Calculated properties

optB88-vdW run on tetragonal CaS₂Sn (P4/mmm), +3% (001) biaxial strain, out-of-plane dimension fixed (remark: doubtful: so small a gap may close between the k-points) finished: theoretical band gap = 0.06 eV
rVV10 run on 1T-Se₂Zr (P-3m1) finished: theoretical band gap = 0.22 eV [experiment: band gap = 1.18 eV]
r²SCAN run on trigonal AlAs₃Ga₅P₃ (P3m1) (remark: without LO-TO splitting) finished: top optical phonon = 449 cm⁻¹
HSE run on Be2Hg4TeSe5 (Cm), -1.5% biaxial strain in the (001) plane finished: volume = 24.9 Å³ per atom
SevenNet-l3i5 (machine-learned potential) run on trigonal Co₂LaSi₂Zr (P-3m1) (remark: without LO-TO splitting) finished: top optical phonon = 305 cm⁻¹
HSE run on rhombohedral Cd₃MgO₈Pb₂ (R-3m), lattice fixed to that of MgCd₃Sn₂O₈ finished: theoretical smallest direct gap = 1.053 eV
PET-OMAD-S (machine-learned potential) run on tetragonal AlGa₂NP₂ (I-4m2), -2.4% (001) biaxial strain finished: volume = 16.5 Å³ per atom
AFQMC run on beta-F₂Pb finished: cohesive energy = 4.179 eV/atom [experiment: F2Pb (phase not stated): cohesive energy = 3.51 eV per atom (heats of formation)]
GGA-PBEsol run on BaAu2BP (I4mm) finished: Drude plasma energy (mean over directions) = 2.604 eV, Drude plasma energy (in the basal plane) = 3.132 eV, Drude plasma energy (along c) = 0.849 eV, resistivity times mean free path, ρλ (mean over directions) = 37.54 10⁻¹⁶ Ω m², resistivity times mean free path, ρλ (in the basal plane) = 27.30 10⁻¹⁶ Ω m², resistivity times mean free path, ρλ (along c) = 150.6 10⁻¹⁶ Ω m²
HSE run on tetragonal Ba₄GeP (P4/mmm) finished: density of states within about 0.4 eV of the Fermi level = 0.456 states/eV per atom
r²SCAN run on YCoAl2 (Cmcm) finished: density of states within about 0.2 eV of the Fermi level = 0.720 states/eV per atom
r²SCAN run on cubic InTi₃ (Pm-3n) finished: density of states within about 0.2 eV of the Fermi level = 1.244 states/eV per atom, shear modulus (Hill average) = 59.03 GPa, Young's modulus (Hill average) = 151.2 GPa, elastic constant C11 = 212.8 GPa, elastic constant C12 = 66.23 GPa, elastic constant C44 = 51.07 GPa
SCAN+rVV10 run on monoclinic HfSe₄Ti (C2/c) finished: energy of formation = -1.36 eV per atom
GGA-PBEsol run on trigonal C₂Ge₂Mn₃Ta (P3m1) finished: elastic constant C13 = 161.8 GPa, elastic constant C33 = 303.1 GPa, elastic constant C44 = 121.5 GPa, largest spin moment on one atom = 1.727 μB, Poisson's ratio (Hill average) = 0.302, longitudinal speed of sound in a polycrystal = 5.923 km/s
optB86b-vdW run on In3GaSe4 (R3m), +1.6% uniaxial strain along [11-20] finished: theoretical smallest direct gap = 0.193 eV
SevenNet-l3i5 (machine-learned potential) run on hexagonal GaOsZr (P-62m) finished: elastic constant C44 = 38.16 GPa, Poisson's ratio (Hill average) = 0.418, longitudinal speed of sound in a polycrystal = 4.397 km/s, transverse speed of sound in a polycrystal = 1.654 km/s, elastic Debye temperature = 218.6 K
TASK run on tetragonal Cs₂KNaSe₂ (P4mm) finished: mean electron mass = 0.52 electron masses
r²SCAN run on Ca3Ag2Ga (Cmmm) finished: volume = 24.7 Å³ per atom
r²SCAN+SOC run on Au3BiS4 (I-42m) finished: volume = 24.2 Å³ per atom
DFT-LDA run on chalcopyrite-type GeP₂Zn, -0.5% (110) biaxial strain finished: volume = 19.0 Å³ per atom [experiment: unstrained GeP2Zn (I-42d): volume = 20.05 Å³/atom (diffraction)]
HSE run on orthorhombic NbNiTi₂ (Cmmm) finished: volume = 15.4 Å³ per atom
GGA-PBEsol run on rhombohedral O₆PbSnTi₂ (R3m) (remark: doubtful: the cells may differ in a second way, such as a distortion that only some of them made, so their differences needn't come from the stated change) finished: lowest optical phonon at the zone centre (negative if imaginary) = 62.67 cm⁻¹
HISS run on tetragonal CdGaLiZn₂ (I-4m2) (remark: doubtful: it relaxed to a cell whose proportions differ from the given one's by over 8%) finished: theoretical band gap = 0.00 eV
GGA-PBEsol run on rhombohedral CrF₆Ni (R-3) (remark: not the ground state) finished: density of states within about 0.2 eV of the Fermi level = 0.848 states/eV per atom, spin polarisation near the Fermi level = 96.50 %, largest spin moment on one atom = 1.847 μB
r²SCAN run on hexagonal C₂GaNiTi₄ (P-6m2) finished: volume = 12.9 Å³ per atom
MACE-MPA-0 (machine-learned potential) run on trigonal LiSTl (P3m1) finished: volume = 24.8 Å³ per atom
PET-OMAD-S (machine-learned potential) run on tetragonal Al₅PSb₄ (I-4), -1.2% (001) biaxial strain finished: volume = 26.7 Å³ per atom
HSE run on monoclinic Br₃Y (C2/m) finished: theoretical band gap = 4.80 eV
HSE run on rhombohedral Hf₃S₈Ti (R-3m) finished: theoretical band gap = 0.94 eV
TM run on Nb3Mo3AgAl (Pmm2) finished: theoretical band gap = 0.00 eV
MS-PBEl run on Mo2TiSi3 (Amm2), -0.75% uniaxial strain along [010] finished: volume = 14.2 Å³ per atom
GGA-PBEsol run on orthorhombic HfSc₂Te₄ (Cmmm) finished: density of states within about 0.2 eV of the Fermi level = 0.569 states/eV per atom, shear modulus (Hill average) = 34.11 GPa, Young's modulus (Hill average) = 84.46 GPa, Poisson's ratio (Hill average) = 0.238, longitudinal speed of sound in a polycrystal = 3.785 km/s, transverse speed of sound in a polycrystal = 2.220 km/s